At the r2SCAN level, Dy3InN (space group Pm-3m) shows a shear modulus of 72 GPa and a Young's modulus of 172 GPa.
Experiment gives GaPO4 (P3121) a volume of 12.60 Å³/atom (173 K, diffraction). According to r²SCAN+rVV10, α-GaPO4 (space group P3121) has a volume of 12.5 Å³ per atom.
At the r²SCAN+rVV10 level, CaGaGe (space group P63/mmc) shows a density of 4.64 g/cm³, an energy above competing phases of -26 meV/atom, a cohesive energy of 3.73 eV/atom and a states at Fermi level of 0.24 per eV per atom.
According to r2SCAN, a neutral missing Mn atom in triclinic Mn$_4$Al$_{11}$ (Mn-rich) has a defect formation energy of 1.61 eV.
According to r²SCAN+rVV10, CuCdGaS$_3$ (space group C222$_1$) has an energy of formation of -0.72 eV per atom.
In the lab, BaCuSeF (P4/nmm) shows a band gap of 3.0 eV (optical measurement). At the HSE06 level, BaCuSeF (space group P4/nmm) shows a computed band gap of 2.53 eV.
According to r2SCAN, the (211) surface of WN2 (space group Fd-3m) (remark: may be polar) has a surface energy of 1.43 J/m².
At the r²SCAN+rVV10 level, a neutral missing Ca atom in thallium calcium bromide (space group Cmcm) shows a change of the net moment by a vacancy of 0.00 μB.
According to r2SCAN, TlLaP$_2$Se$_6$ (space group P2$_1$/c) has a shear modulus of 11 GPa and a Young's modulus of 29 GPa.
At the HSE06 level, alpha-hafnium oxyphosphate shows a computed least direct gap of 6.97 eV and a computed band gap with spin-orbit coupling of 6.76 eV.
According to r2SCAN, the Ta$_2$Nb$_2$C$_3$(101) surface (space group C2/m) has a surface energy of 2.24 J/m².
According to band alignment (HSE06, as a correction to r²SCAN+rVV10), the (110) surface of Sr2CuTeO6 (space group I4/m) (against: InP) (remark: about 1.0 eV more on a face of like energy) has a barrier for holes from InP by HSE06 of -0.37 eV and a limiting barrier from InP by HSE06 of -0.37 eV.